Simulation summary

Au4Zn4Ge in I4/mmm, No. 139 by MACE-MPA-0 (machine-learned potential) → formation energy -0.06 eV/atom
Ba4SbTe2I in I4/mmm, No. 139 by r2SCAN+rVV10 (remark: doubtful: it includes the strain energy of another functional's geometry) → formation energy -1.93 eV/atom
ordered NaBr0.5I0.5 in P4/mmm, No. 123 by DFT-LDA → formation energy -1.64 eV/atom
ordered InSbSe1.5Te1.5 in P2/m, No. 10 by HSE06+D3(BJ) (remark: doubtful: it includes the strain energy of another functional's geometry) → formation energy -0.29 eV/atom
Ta4CdC2As in P-6m2, No. 187 by GGA-PBEsol → formation energy -0.51 eV/atom
Nb5Se4 in I4/m, No. 87 by r²SCAN → formation energy -0.80 eV/atom
zinc molybdate in I41/a, No. 88 by vdW-DF-cx → formation energy -1.91 eV/atom [experiment: ZnMoO4 (P-1): formation enthalpy -1139.7 kJ/mol]
Nb2Ni in Cmmm, Amm2 order by SevenNet-l3i5 (machine-learned potential) (remark: doubtful: it relaxed to a cell whose proportions differ from the given one's by over 8%) → formation energy -0.03 eV/atom
Y2Ni3SnGe4 in P-4m2, No. 115 by BEEF-vdW (remark: doubtful: it includes the strain energy of another functional's geometry) → formation energy -0.50 eV/atom
RbPbBi in P63mc by r2SCAN+D3(BJ) → formation energy -0.35 eV/atom
V5Cr4 in I4/mmm, No. 139 by r²SCAN → formation energy 0.05 eV/atom
RbInAsH in P63mc, No. 186 by HSE → formation energy -0.40 eV/atom
TiTa2Mo in Immm, No. 71 by rMS-RPBEl → formation energy -0.07 eV/atom
ZnIn3AsSe4 in P1, P1 order with 44% unlike pairs by PBEsol+D3(BJ) (remark: doubtful: it includes the strain energy of another functional's geometry) → formation energy -0.40 eV/atom
MgCo2AsP in Fmm2, No. 42, Fmm2 order by GGA-PBEsol → formation energy -0.49 eV/atom
ordered Mg0.5Zn0.25Cd0.25O in C2/m, No. 12 by DFT-LDA (remark: doubtful: it includes the strain energy of another functional's geometry) → formation energy -2.18 eV/atom
ordered MgS0.25Se0.5Te0.25 in Ama2, No. 40 by N12 → formation energy -0.96 eV/atom
tolbachite (copper(II) chloride) in C2/m, No. 12 by rev-vdW-DF2 → formation energy -0.64 eV/atom [experiment: formation enthalpy -220 kJ/mol (298 K)]
K2CeF6 in P-62m, No. 189 by r²SCAN → formation energy -3.65 eV/atom
TaPtCoZn in F-43m, No. 216 by HSE (remark: not the ground state; doubtful: it includes the strain energy of another functional's geometry) → formation energy -0.61 eV/atom
Al6N5As in R3, No. 146 by HSE → formation energy -1.16 eV/atom
C9H14Cl6N2O4 in P21, No. 4 by r2SCAN+D3(BJ) (remark: doubtful: it includes the strain energy of another functional's geometry) → formation energy -0.45 eV/atom
vanadium(III) chloride in C2/m, No. 12 by r2SCAN+D3(BJ) → formation energy -1.66 eV/atom [experiment: VCl3 (R-3): formation enthalpy -580.8 kJ/mol, or -1.505 eV/atom (298 K, standard value quoted from the CRC Handbook)]
Po2As2Se in R-3m, No. 166 by rev-vdW-DF2 → formation energy -0.02 eV/atom
PbSn4Te5 in I4/m, No. 87 by GGA-PBEsol → formation energy -0.31 eV/atom
ordered SnS0.2Se1.6Te0.2 in P3m1, No. 156 by rSCAN (remark: doubtful: it includes the strain energy of another functional's geometry) → formation energy -0.38 eV/atom
Ta3VMoC5 in Cm, No. 8 by HSE → formation energy -0.51 eV/atom
Ir2PtNi in P4/mmm, No. 123 by rVV10 → formation energy 0.08 eV/atom
BeZnSnGeP4 in Ama2, No. 40 by r²SCAN → formation energy -0.24 eV/atom
Sc2InTe in R3m, No. 160 by RPA@r2SCAN → formation energy -0.67 eV/atom
Sc2PSe in Pmmn, No. 59 by TPSS (remark: doubtful: it includes the strain energy of another functional's geometry) → formation energy -1.73 eV/atom
Lu5HfN6 in C2/m, No. 12 by PET-OMat-S (machine-learned potential) → formation energy -1.95 eV/atom